Calculated properties

Within hybrid DFT (HSE06), potassium lithium palladium antimonide (KLiPdSb2) (Cmcm) is found to have a computed least direct gap of 0.68 eV and a computed band gap with spin-orbit coupling of 0.57 eV.

Within hybrid DFT (HSE06), GaTeI (P3m1) is found to have a computed least direct gap of 1.70 eV.

lanthanum titanium oxide (La2Ti2O7) (P21) was studied in hybrid DFT (HSE06), where its computed least direct gap equals 4.50 eV. In the lab, it shows an optical gap of 4.0 eV.

Nd2CoGaO6 (R-3) (no spin) was studied in r²SCAN+U (remark: 4f levels left out), where its computed least direct gap equals 2.56 eV.

FISn (Pnma) was studied in hybrid DFT (HSE06), where its computed least direct gap equals 3.38 eV.

Within hybrid DFT (HSE06), CsSbO2 (P-4) is found to have a computed least direct gap of 3.99 eV.

Ca2GaO6Sb (P21/c) was studied in DFT (r2SCAN), where its computed least direct gap equals 3.40 eV.

Within r²SCAN+rVV10, HfPdS2Se2 (P-3m1) is found to have a computed least direct gap of 1.06 eV.

lithium niobium sulfide (Li3NbS4) (P-43m) was studied in hybrid DFT (HSE06), where its computed least direct gap equals 4.07 eV.

KNaSe3 (Cmc21) was studied in hybrid DFT (HSE06), where its computed least direct gap equals 1.78 eV.

Within DFT (r2SCAN), gallium rhodium oxide (GaRhO3) (P63/mmc) is found to have a computed least direct gap of 2.10 eV.

Within hybrid DFT (HSE06), Cl6TeTl2 (Fm-3m) is found to have a computed least direct gap of 3.36 eV.

bismuth tin selenide (Bi2SnSe4) (R3m) was studied in DFT (r2SCAN), where its computed least direct gap equals 0.12 eV.

Within hybrid DFT (HSE06), potassium mercury tin telluride (K2HgSnTe4) (I-42m) is found to have a computed least direct gap of 1.37 eV.

KZr2(AsO4)3 (R-3c) was studied in hybrid DFT (HSE06), where its computed least direct gap equals 6.29 eV.

Within hybrid DFT (HSE06), lithium manganese nitride (Li2MnN2) (P-3m1) is found to have a computed least direct gap of 2.57 eV.

potassium iridium lead hydride (KIrPbH6) (P4/nmm) was studied in DFT (r2SCAN), where its computed least direct gap equals 2.24 eV.

tetragonal O2Zr was studied in hybrid DFT (HSE06), where its computed least direct gap equals 5.80 eV. Measurements on O2Zr (tetragonal, P42/nmc) find a smallest direct gap of 5.87 eV (film, nanostructure, 5 nm layers in Al2O3 nanolaminate, Al2O3 absorption subtracted, optical transmission and reflection).

Within hybrid DFT (HSE06), CsNa2Ag3P2 (R-3m) is found to have a computed least direct gap of 1.16 eV.

potassium niobium telluride (KNbTe2) (P-6m2) was studied in hybrid DFT (HSE06), where its computed least direct gap equals 0.98 eV.

B2NbO6Rb (Cm) was studied in DFT (r2SCAN), where its computed least direct gap equals 4.24 eV.

BO5SiTb (P21/c) was studied in DFT (r2SCAN) (remark: 4f levels left out), where its computed least direct gap equals 6.19 eV.

NaLi3Zr2N4 (P-3m1) was studied in hybrid DFT (HSE06), where its computed least direct gap equals 2.66 eV.

Within hybrid DFT (HSE06), strontium hafnium oxide (SrHfO3) (P4/mbm) is found to have a computed least direct gap of 5.47 eV. In experiments on SrHfO3 (Pnma), the band gap is 6.1 eV (film, spectroscopic ellipsometry).